We ran SevenNet-l3i5 (machine-learned potential) on Pb$_2$ZnF$_6$ in No. 139 (remark: without LO-TO splitting) and found that its highest optical phonon frequency at Γ is 459 cm⁻¹. We ran r2SCAN on Hg$_3$AsCl$_3$ in No. 6 and found that its formation energy is -0.54 eV per atom. We ran HSE06 on Zn$_2$Ge$_2$PAs$_3$ in No. 42 and found that its calculated bandgap energy is 0.28 eV. We ran LDA on Cd3ZnS3Se in P4/mmm and found that its V/N is 19.0 Å^3/atom. We ran HSE03 on VMo$_8$ in No. 139 and found that its V/N is 15.1 Å^3/atom. We ran r2SCAN on plutonium monoantimonide in No. 123 and found that its near-Fermi-level density of states (DOS, window half-width ≈ 0.2 eV) is 1.438 states/eV per atom, its mean Fermi speed is 2.221 10⁵ m/s, its spin polarization around the Fermi energy is 67.75 % and its largest local magnetic moment (spin contribution) is 5.428 μB. In the lab, PuSb (Fm-3m) shows an ordered moment of 0.75 μB (single crystal, for Pu, neutron diffraction). We ran rev-vdW-DF2 on As$_2$Te$_5$ in No. 12 ((100) in-plane biaxial strain of +1%) and found that its near-Fermi-level density of states (DOS, window half-width ≈ 0.2 eV) is 0.167 states/eV per atom, its E$_{strained}$ − E$_{unstrained}$ is 1.622 meV atom⁻¹ and its half-trace of the in-plane stress tensor (compression negative) is 0.810 GPa. When KTl$_2$TaSe$_4$ in No. 121 is calculated with DD-r2SCANH, the calculated bandgap energy is 3.07 eV. We ran HSE06 on SnPtS$_3$Te in No. 156 (uniaxial strain ∥ [11$\bar{2}$0]: -0.8%) and found that its calculated bandgap energy is 0.00 eV. We ran vdW-DF on MgZn$_7$Te$_8$ in No. 121 (remark: doubtful: it includes the strain energy of another functional's geometry) and found that its formation energy is -0.44 eV per atom. We ran OFR2 on TiAgSi$_2$ in No. 129 (lattice fixed to that of HfAgSi$_2$) and found that its calculated bandgap energy is 0.00 eV. When InGa$_2$AlAs$_4$ in No. 6 (uniaxial strain ∥ [100]: +1.5%, transverse dimensions constant) is calculated with PBE0@PBE, the calculated smallest valence-to-conduction band gap at the same k-point is 1.456 eV.